{"formula": "AgAlSe4Ti", "sg": "I-4, tetragonal", "xc": "SCAN", "cell volume per atom [A^3/atom]": 26.2}
{"formula": "Fe4Pd3Pt", "sg": "I4/mmm, tetragonal", "xc": "PET-OMat-S (machine-learned potential)", "cell volume per atom [A^3/atom]": 13.0}
{"formula": "Ag2Au2Ga", "sg": "C2/c, monoclinic", "xc": "PBEsol", "cell volume per atom [A^3/atom]": 16.6}
{"formula": "Mo4Ta2W3", "sg": "P-3m1, trigonal", "xc": "BEEF-vdW", "cell volume per atom [A^3/atom]": 16.4}
{"formula": "orthorhombic Al6Mn", "case": "-0.75% uniaxial strain along [001]", "xc": "TM", "cell volume per atom [A^3/atom]": 14.7}
{"formula": "Co2P", "sg": "Fm-3m", "xc": "PBEsol", "cell volume per atom [A^3/atom]": 11.0, "expt.": "Co2P (Pnma): volume 10.92 Å³/atom (diffraction)"}
{"formula": "Pt3Sb4Sr2Zn", "sg": "P-4m2, tetragonal", "xc": "PET-OMat-S (machine-learned potential)", "cell volume per atom [A^3/atom]": 24.2}
{"formula": "CO2", "sg": "C2/c, monoclinic", "case": "at 3 GPa", "xc": "SevenNet-l3i5+D3(BJ) (machine-learned potential)", "cell volume per atom [A^3/atom]": 11.9, "expt.": "CO2 (Pa-3) at ambient pressure: volume 14.82 Å³/atom (150 K, diffraction)"}